| crystal | symmetry | system | theory | result | measured |
|---|---|---|---|---|---|
| SnSi5 | R32, #155 | - | GAM | me* 0.30 m_0 | - |
| CePtSi | I41md | - | r2SCAN+rVV10 | reflectance (589 nm) 55.38 %; refractive index n (λ = 589 nm) 2.455; absorption index k at 589 nm 3.173; refractive index n (λ = 193 nm) 1.545; absorption index k at 193 nm 1.969 | - |
| Ba3OS2 | P-3m1, #164 | P-3m1 order with 33% unlike pairs | r2SCAN | volume per atom 29 Å3/atom | - |
| Ba2Ga2O5 | Ima2, #46 | on the lattice of Ba2In2O5 | r2SCAN | me* 0.21 m_0 | - |
| AgAlSe2 | P-4m2 | - | PBEsol | calculated energy gap 0.6 eV | AgAlSe2 (I-42d): band gap = 2.7 eV (powder, diffuse reflectance) |
| Be2Zn5S7 | R3m, #160 | - | PBEsol+D4 | calculated Eg (direct) 2.568 eV | - |
| C8H2F4O4 | C2/m, #12 | - | rVV10 | theoretical density 1.882 g cm⁻³; average distance from each atom to its closest neighbor 1.255 Å; lattice constant a 8.717 Å; lattice parameter b 9.924 Å; c 4.876 Å; interaxial angle β in the conventional cell 94.98 ° | - |
| HfSn2S5Se | Cm, #8 | - | r2SCAN+rVV10 | mean distance between the hafnium site and the 6 closest atoms 2.595 Å | - |